DFT results

We ran r2SCAN+rVV10 on the Ni3Cu3Al2 (11-20) surface (space group R-3m) (8.1 Å film) and found that its vacuum work function is 4.95 eV.
When ZrO2 (space group Pnma) is calculated with GLLB-SC, the calculated minimum direct energy gap is 7.373 eV. Experiment gives ZrO2 (monoclinic, P21/c) a smallest direct gap of 5.3 eV (electron energy loss spectroscopy).